Calculated properties

RuLaBa₂O₆ (R3̄), +2% uniaxial strain along [0001], other dimensions held by PET-OMat-S+D3(BJ) (machine-learned potential) (remark: not the ground state) → lowest optical phonon at the zone centre (negative if imaginary) -38.75 cm⁻¹
Al₂GaP₃ (P31m) by hybrid DFT (HSE06) → calculated smallest direct gap 2.755 eV
Ni₂PdVGe₂ (P4mm), at 5 GPa by PET-OMAD-S (machine-learned potential) (remark: without LO-TO splitting) → highest zone-center phonon frequency 312 cm⁻¹
InCd₂LiTe₄ (I4̄2m) by PET-MAD-S 1.6+D3(BJ) (machine-learned potential) → formation energy -0.67 eV per atom
Mg₂BeO₃ (Imm2) by DFT (r2SCAN) → mean electron effective mass 0.40 electron masses
NbAgSe₃ (Cmcm) by DFT-PBEsol → formation energy -0.57 eV per atom
4H-silicon carbide, +4.5% shear strain between [0001] and [1-100] by non-SCC DFTB (tight binding) → lowest optical phonon at the zone centre (negative if imaginary) 200.4 cm⁻¹
rutile vanadium dioxide, at 4.5 GPa by hybrid DFT (HSE06) → net magnetic moment 0.33 μB per atom
silicon dioxide (SiO₂) (Ibam), at 6 GPa by r²SCAN+D3(BJ) (remark: without LO-TO splitting) → highest zone-center phonon frequency 1073 cm⁻¹ [measured: SiO2 (rutile (stishovite), P42/mnm) at ambient pressure: highest zone-centre phonon 967 cm⁻¹ (Raman scattering)]
Ga₂PdLaSi (Imm2) by PET-OMat-S (machine-learned potential) (remark: without LO-TO splitting) → highest zone-center phonon frequency 310 cm⁻¹
Mo₂O₂Br₇Cl (P1) by r²SCAN+rVV10 → energy of mixing from MoOCl4 and MoOBr4 in the I4 structure 1.168 meV/atom
Zn₂Hg₂BeSe₅ (I4̄m2) by N12-SX → calculated smallest direct gap 1.379 eV
Ni₆Lu₂YCa₃ (Cmmm) by BEEF-vdW → density of states within about 0.4 eV of the Fermi level 0.590 states/eV per atom
LaAu2Zn2 (I4/mmm), +1% uniaxial strain along [001] by r²SCAN+SOC → density of states within about 0.2 eV of the Fermi level 0.564 states/eV per atom
Ta2VCN2 (Ama2) by DFT (r2SCAN) → calculated band gap 0.00 eV
In₄Ag₄Sr₃Ba (Pm) by PET-OMat-S (machine-learned potential) → shear modulus (Hill average) 12.31 GPa, Young's modulus (Hill average) 33.12 GPa, Poisson's ratio (Hill average) 0.345, longitudinal speed of sound in a polycrystal 2.918 km/s, transverse speed of sound in a polycrystal 1.419 km/s, elastic Debye temperature 154.1 K
Ba₂AsI (R3̄m) by hybrid DFT (HSE06) → lattice constant a 4.838 Å, lattice constant c 25.01 Å, density 4.682 g/cm³, mean distance to the nearest neighbour 3.382 Å, mean distance from Ba to its 3 nearest neighbours 3.264 Å
Sc₂GeTe (P6₃/mmc), +3.6% uniaxial strain along [11-20], other dimensions held by MACE-MPA-0 (machine-learned potential) (remark: without LO-TO splitting) → highest zone-center phonon frequency 239 cm⁻¹
GaInBP₃ (P6₃mc), -1% biaxial strain in the (0001) plane by r²SCAN+rVV10 → energy relative to the unstrained cell 2.245 meV/atom, mean in-plane stress, positive in tension -1.951 GPa
CuIrHf₂ (Fm3̄m) by r²SCAN+rVV10 → calculated band gap 0.00 eV
BiLaNa₂TeS₃ (Pm), +1% uniaxial strain along [001] by DFT-PBEsol → lowest optical phonon at the zone centre (negative if imaginary) 49.26 cm⁻¹, mean electronic relative permittivity 7.652, long-wavelength refractive index (mean over directions) 2.766
NbLa₂NaO₆ (R3) by DFT-PBEsol → formation energy -3.03 eV per atom
Zr₂HfS₆ (C2/m) by MACE-MPA-0+D3(BJ) (machine-learned potential) → bulk modulus 48 GPa
MgSr₂As₂ (Cmc2₁) by DFT-PBEsol (remark: doubtful) → static dielectric constant 15.6